Task: estimate the rigid-ion Morse (force field) result for B3 magnesium monoxide.
Answer: G_H 29.96 GPa, modulus of elasticity (Hill average) 83.04 GPa, relative energy vs. the wurtzite polymorph 23.48 meV per atom, Poisson's ratio (Voigt–Reuss–Hill average) 0.386, longitudinal wave velocity of the polycrystalline aggregate 7.645 km/s and isotropic aggregate V_S 3.295 km/s
Experiment gives MgO (Fm-3m) a Young's modulus of 310 GPa (at room temperature, on a single crystal). Experiment gives MgO (periclase, Fm-3m) a shear modulus of 130.8 GPa (single crystal, 298 K, Hill average from single-crystal moduli) and a transverse speed of sound of 6.041 km/s (single crystal, 298 K, isotropic average from single-crystal data). Experiment gives MgO (phase not stated) a Poisson's ratio of 0.18 (zero pressure). Experiment gives MgO (rock salt, Fm-3m) a longitudinal speed of sound of 9.71 km/s (polycrystal).

Task: estimate the PET-MAD-S 1.6 (machine-learned potential) result for hcp palladium.
Answer: G_H 38.33 GPa, modulus of elasticity (Hill average) 106.9 GPa, elastic stiffness coefficient c11 225.7 GPa, elastic stiffness coefficient c12 163.2 GPa, elastic stiffness coefficient c13 122.8 GPa and elastic stiffness coefficient c33 253.0 GPa
As measured, Pd (fcc, Fm-3m) has a shear modulus of 43.6 GPa (298 K, annealed) and a Young's modulus of 124 GPa.

Q: What does PET-OMat-S (machine-learned potential) give for Ti3MoN2 (Pc)?
A: The G_H is 86.74 GPa, the modulus of elasticity (Hill average) is 225.0 GPa, the max. Γ phonon freq. (computed cell) is 629.1 cm⁻¹ and the energy relative to the ordered Imm2 structure is -10.38 meV per atom.

Task: estimate the GFN1-xTB (tight binding) result for tetragonal As1 Ga3 P2 (I-4m2).
Answer: G_H 35.31 GPa, modulus of elasticity (Hill average) 89.74 GPa, elastic stiffness coefficient c11 118.2 GPa, elastic stiffness coefficient c12 28.99 GPa, elastic stiffness coefficient c13 48.56 GPa and elastic stiffness coefficient c33 98.59 GPa

Q: What does SevenNet-l3i5+D3(BJ) (machine-learned potential) give for orthorhombic O8 Si3 Sn1 (Pmm2)?
A: The G_H is 138.6 GPa, the modulus of elasticity (Hill average) is 353.3 GPa, the max. Γ phonon freq. (computed cell) is 960.6 cm⁻¹ and the energy relative to the ordered Immm structure is 24.57 meV per atom.

Q: What does SevenNet-l3i5 (machine-learned potential) give for cubic Mg1 Ni2 Sn1 (Fm-3m)?
A: The G_H is 22.04 GPa, the modulus of elasticity (Hill average) is 62.18 GPa, the elastic stiffness coefficient c11 is 123.3 GPa, the elastic stiffness coefficient c12 is 112.1 GPa, the elastic stiffness coefficient c44 is 49.78 GPa and the Poisson's ratio (Voigt–Reuss–Hill average) is 0.410.

Q: What does PET-MAD-S 1.6 (machine-learned potential) give for hexagonal Mo1 Pb2 (P6222)?
A: The G_H is 48.14 GPa, the modulus of elasticity (Hill average) is 123.6 GPa, the elastic stiffness coefficient c11 is 145.7 GPa, the elastic stiffness coefficient c12 is 51.54 GPa, the elastic stiffness coefficient c13 is 70.96 GPa and the elastic stiffness coefficient c33 is 192.8 GPa.

Task: estimate the PW91 result for rock-salt stannous sulfide (Fm-3m).
Answer: G_H 31.82 GPa, modulus of elasticity (Hill average) 80.22 GPa, elastic stiffness coefficient c11 134.6 GPa, elastic stiffness coefficient c12 16.44 GPa, elastic stiffness coefficient c44 20.47 GPa and Poisson's ratio (Voigt–Reuss–Hill average) 0.261
As measured, SnS (Pnma) has a shear modulus of 14.5 GPa (ultrasonic pulse echo), a Young's modulus of 39.6 GPa (ultrasonic pulse echo) and a Poisson's ratio of 0.251 (polycrystal, 97% dense, ultrasonic longitudinal and transverse speeds).

Task: estimate the Stillinger-Weber (force field) result for tetragonal Cd3 S1 Se2 (I-4m2).
Answer: G_H 34.25 GPa, modulus of elasticity (Hill average) 85.34 GPa, elastic stiffness coefficient c11 104.2 GPa, elastic stiffness coefficient c12 26.45 GPa, elastic stiffness coefficient c13 37.16 GPa and elastic stiffness coefficient c33 93.67 GPa

Task: estimate the PET-OMat-S+D3(BJ) (machine-learned potential) result for monoclinic Se5 Te3 W4 (Pm).
Answer: G_H 32.51 GPa, modulus of elasticity (Hill average) 80.56 GPa and Poisson's ratio (Voigt–Reuss–Hill average) 0.239

Task: estimate the GFN1-xTB (tight binding) result for hexagonal-diamond Ge (P63/mmc).
Answer: G_H 32.15 GPa, modulus of elasticity (Hill average) 83.64 GPa, elastic stiffness coefficient c11 117.1 GPa, elastic stiffness coefficient c12 53.51 GPa, elastic stiffness coefficient c13 39.83 GPa and elastic stiffness coefficient c33 129.3 GPa
In experiments on Ge (Fd-3m), the Young's modulus is 138 GPa. In experiments on Ge (cubic, Fd-3m), the shear modulus is 53.82 GPa (298 K).

Q: What does DFT (PBEsol) give for tetragonal Al1 In2 Lu1 (P4/mmm)?
A: The G_H is 37.11 GPa, the modulus of elasticity (Hill average) is 94.51 GPa, the elastic stiffness coefficient c11 is 116.9 GPa, the elastic stiffness coefficient c12 is 43.85 GPa, the elastic stiffness coefficient c13 is 47.40 GPa and the elastic stiffness coefficient c33 is 114.4 GPa.